First-principles data

compound & space group & case & method & result & measured \\
\hline
NiAu$_8$ & I4/mmm & -2% uniaxial strain along [100] & EAM (force field) & energy relative to the unstrained cell 2.177 meV/atom; uniaxial stress, positive in tension -2.224 GPa & - \\
Co$_4$ZnGa$_3$ & R-3m & - & PET-OMat-S (machine-learned potential) & bulk modulus 172 GPa & - \\
Zn$_7$HgSe$_7$Te & P3m1 & -2% uniaxial strain along [0001] & r²SCAN & energy relative to the unstrained cell 3.197 meV/atom; uniaxial stress, positive in tension -2.025 GPa & - \\
NbS3-I & P-1 & - & rev-vdW-DF2 & calculated band gap 0.18 eV & band gap 1.0 eV (photoconduction edge) \\